- AlPtRhRu (F-43m): SOGGA volume per atom 13.9 Å³ per atom
- LaAgRb₂Cl₆ (Fm-3m), under biaxial strain of +0.75% in the (110) plane: GGA-PBEsol calculated lowest direct band-gap energy E_dir 3.600 eV
- Rh₂RuTi₃ (P4/mmm): MS-B86bl formation energy per atom -0.80 eV per atom
- Co4PtNi5 (C2/m): GGA-PBEsol Co-site bond length averaged over the 12 nearest neighbours 2.487 Å
- Ni₆Pd₂Co (C2/m): r2SCAN meta-GGA magnetic moment per atom 0.78 Bohr magnetons per atom
- CTe2 (Pbcn): DFT-LDA formation energy per atom 1.30 eV per atom
- AgNb₂ (Fmmm): r2SCAN meta-GGA DOS near E_F (about ±0.2 eV) 0.649 states/eV per atom, average v_F 4.663 10⁵ m/s
- Rh₃Mn₂In (P4/mmm), uniaxial strain ε = +1.6% along [001]: EV93 DOS near E_F (about ±0.2 eV) 0.650 states/eV per atom, spin polarization ratio near the Fermi energy 72.12 %, largest local magnetic moment (spin contribution) 3.535 μ_B
- AgSc₃CdMg (I4/mmm), under biaxial strain of -2% in the (110) plane: HSE06 hybrid DFT calculated energy gap 0.00 eV
- C₄H₁₀Cl₂N₁₀Zn (C2/c), under biaxial strain of +3.6% in the (001) plane: HSE06+D3 lattice parameter along the a axis 13.90 Å, b lattice parameter 10.08 Å, c-axis lattice parameter 10.87 Å, density 1.774 g/cm3, mean nearest-neighbour (NN) spacing 1.248 Å, smallest first-neighbour distance of chlorine 2.276 Å; vs experiment: C4H10Cl2N10Zn (C2/c): a = 13.358, b = 9.694, c = 10.999 Å (single crystal, 120 K, single-crystal X-ray diffraction, on the paper's own axes)
- TaNbGe (I4/mmm): rSCAN DOS near E_F (about ±0.2 eV) 0.516 states/eV per atom
- Li2Ge2Te3 (C2/m): rVV10 (remark: doubtful: it includes the strain energy of another functional's geometry) formation energy per atom -0.38 eV per atom
- BaHfN2 (P4/nmm): HSE06 hybrid DFT (remark: doubtful) electron effective mass 0.31 m0
- NiGe2 (C2/m): HSE06 hybrid DFT calculated energy gap 0.00 eV
- Fe₄Pd (C2/m): r2SCAN meta-GGA magnetic moment per atom 2.34 Bohr magnetons per atom
- AgCaTeF (P4/nmm), uniaxial [001] strain of +1%, laterally clamped: AM05 (remark: doubtful) harmonic average of the effective mass of holes over crystal directions 0.412 m0
- CaF₂ (Fm-3m), uniaxial strain ε = +1% along [111]: WC electron effective mass 0.55 m0
- SnCoAl₂ (P6₃/mmc): SevenNet-l3i5 (machine-learned potential) lowest optical phonon frequency at Γ (imaginary shown as negative) -54.67 cm^-1
- AlCoNbLi (F-43m): WC electron effective mass 0.26 m0
- In2Ga3P4As (Cm), at 4 GPa: TASK calculated lowest direct band-gap energy E_dir 2.247 eV
- CdLi₂Ge (Fm-3m): GGA-PBEsol volume per atom 15.9 Å³ per atom
- chalcostibite CuSbS₂, uniaxial strain ε = -2.4% along [010]: CHGNet 0.3.0+D3(BJ) (machine-learned potential) (remark: doubtful: it relaxed to a cell whose proportions differ from the given one's by over 8%) strain energy 1.132 meV atom⁻¹, tension-positive uniaxial stress -0.690 GPa
- CeNF (R-3m), with the lattice vectors of ThNF: r²SCAN+D3(BJ) calculated energy gap 1.10 eV
- K2TlBr3 (Immm): r2SCAN meta-GGA Hill shear modulus 7.86 GPa, modulus of elasticity (Hill average) 20.45 GPa, Poisson's ratio (Voigt–Reuss–Hill average) 0.301, longitudinal acoustic velocity (polycrystalline average) 2.643 km s⁻¹, aggregate shear-wave velocity V_S 1.409 km s⁻¹
- Bi₄S₂TeSeCl₄ (Cm): M06-SX calculated energy gap 2.00 eV
- VTiCs₄F₁₀ (C2/m), with the lattice vectors of Rb₄TiVF₁₀: HSE12s magnetic moment per atom 0.19 Bohr magnetons per atom
- PtCoFe₂ (I4/mmm): PET-OMat-S (machine-learned potential) formation energy per atom -0.10 eV per atom
- UAsTe (I4/mmm): r2SCAN meta-GGA DOS near E_F (about ±0.2 eV) 0.793 states/eV per atom, spin polarization ratio near the Fermi energy 80.03 %, largest local magnetic moment (spin contribution) 2.372 μ_B; vs experiment: ordered moment = 1.29 μB (for U, neutron diffraction)
- MoTlOCl4 (C2), +3% uniaxial strain along [001], other dimensions held: rev-vdW-DF2 magnetic moment per atom 0.14 Bohr magnetons per atom
- YIn3AlN5 (R3m): SevenNet-0 (machine-learned potential) formation energy per atom -0.45 eV per atom
- PdRb₂SSe (C2/m), C2/m ordering, 50% unlike pairs: GGA-PBEsol volume per atom 27.1 Å³ per atom
- AlNiNbTa (F-43m), with the lattice vectors of TaMoNiAl: WC magnetic moment per atom 0.00 Bohr magnetons per atom